First-principles data

NaSbSeTe (Pmn21), sheet, 1 layer; PBE+D3(BJ); calculated direct band gap 0.451 eV
MgGeP2 (Pna21), (010) surface, 8.2 Å film; hybrid DFT (HSE06); calculated direct band gap 2.339 eV; vs lab value: bulk MgGeP2 (sphalerite, F-43m): band gap 2.0 eV
ordered AlP0.5As0.5 (P3m1), (11-20) surface, film thickness 15.7 Å; HSE06@PBE; calculated direct band gap 2.343 eV
InAl4P3As2 (R3m); LAK; calculated direct band gap 2.629 eV
tetragonal YOF (P4/nmm), (100) surface, 5.7 Å film; DFT (r2SCAN); calculated direct band gap 4.401 eV; vs lab value: bulk YOF (R-3m): band gap 7.2 eV (powder)
Cd2Zn3S3Se2 (R3m), (11-20) surface, film thickness 5.9 Å; DFT (LDA); calculated direct band gap 2.054 eV
BiSbSTe2 (R3m), two-dimensional structure, 2L; HSE06@PBE; calculated direct band gap 0.862 eV
rutile GeO2 (P42/mnm), (100) surface, 11.2 Å film; HSE06@PBE; calculated direct band gap 3.443 eV; vs lab value: bulk GeO2 (rutile, P42/mnm): band gap 4.68 eV
CaBe2CS (P3m1), (11-20) surface, film thickness 6.9 Å; HSE06@PBE; calculated direct band gap 2.721 eV
Sc2GaN3 (P-3m1), (10-10) surface, 8.1 Å film; GLLB-SC; calculated direct band gap 2.353 eV
BiCuSeO (P4/nmm); PBE+D4; calculated direct band gap 0.558 eV
rock salt ZnO, (001) surface, film thickness 6.4 Å; HSEsol; calculated direct band gap 3.758 eV; vs lab value: bulk ZnO (P63mc): band gap 3.2 eV (bulk)